1. AgKGeS3 (space group P21): DFT-r2SCAN volume 25.3 Å³/atom
2. NiPt3GeSi3 (space group Pm), -3.6% biaxial strain in the (010) plane: DFT-PBE volume 14.5 Å³/atom
3. Al2CoRu (space group I4mm): DFT-PBEsol volume 12.3 Å³/atom
4. Mg2AgSn2 (space group I41/amd): SevenNet-l3i5 (machine-learned potential) volume 23.9 Å³/atom
5. C (carbon) (space group R-3): SevenNet-l3i5 (machine-learned potential) volume 5.7 Å³/atom [experimental value: C (Fd-3m): volume 5.67 Å³/atom (diffraction)]
6. NbRuO4 (space group Cmmm), -1% biaxial strain in the (001) plane: DFT-PBE volume 11.3 Å³/atom
7. cubic aluminium phosphide: PW91 volume 20.9 Å³/atom
8. Sr2SeSO2 (space group Cc), +2% biaxial strain in the (001) plane: PBE+D4 volume 22.2 Å³/atom
9. Hg2SSe (space group P-4m2), +1% uniaxial strain along [001]: DFT-PBE volume 28.9 Å³/atom
10. LaScO3 (space group P3m1), at 16 GPa: DFT-r2SCAN volume 12.6 Å³/atom [experimental value: LaScO3 (Pnma) at ambient pressure: volume 13.31 Å³/atom (diffraction)]
11. SiGe (space group P-6m2), +2.4% biaxial strain in the (10-10) plane: GFN1-xTB (tight binding) volume 23.8 Å³/atom
12. AgCrS2 (silver chromium disulfide) (space group R3m), -1% biaxial strain in the (0001) plane: PBE+U volume 18.8 Å³/atom [experimental value: unstrained AgCrS2 (R3m): volume 18.11 Å³/atom (diffraction)]
13. β-silicon nitride (space group P63/m), -0.75% biaxial strain in the (10-10) plane: GFN1-xTB (tight binding) volume 11.2 Å³/atom [experimental value: unstrained Si3N4 (P63/m): volume 10.42 Å³/atom (diffraction)]
14. WN (tungsten mononitride) (space group P63/mmc): PET-OMAD-S (machine-learned potential) volume 10.0 Å³/atom [experimental value: WN (P-6m2): volume 10.23 Å³/atom (diffraction)]
15. ZnCd3Se4 (space group P-43m): DFT (LDA) volume 26.0 Å³/atom
16. MgS (magnesium sulphide) (space group P63mc), at 4.5 GPa: DFT-PBE volume 22.0 Å³/atom [experimental value: MgS (Fm-3m) at ambient pressure: volume 17.61 Å³/atom (diffraction)]
17. BaCu2SnSe4 (BCTSe) (space group Ama2): DFT-PBE volume 27.4 Å³/atom [experimental value: volume 26.37 Å³/atom (298 K, diffraction)]
18. V2Se5 (space group I4/mmm): PET-OMAD-S (machine-learned potential) volume 33.2 Å³/atom
19. InFe3O6 (space group R3), -2% biaxial strain in the (0001) plane: DFT-PBEsol volume 10.3 Å³/atom
20. Al2CuTi (space group R3m): EAM (force field) volume 15.9 Å³/atom
21. SiSn (space group C2/m): DFT-PBEsol volume 26.7 Å³/atom
22. Ga6N5P (space group P3m1): GFN1-xTB (tight binding) volume 14.7 Å³/atom
23. AlInTi4O2 (space group P-6m2): CHGNet 0.3.0 (machine-learned potential) volume 14.1 Å³/atom
24. OsK2Cl4Br2 (space group Imm2), at 0.5 GPa: DFT-PBE volume 28.3 Å³/atom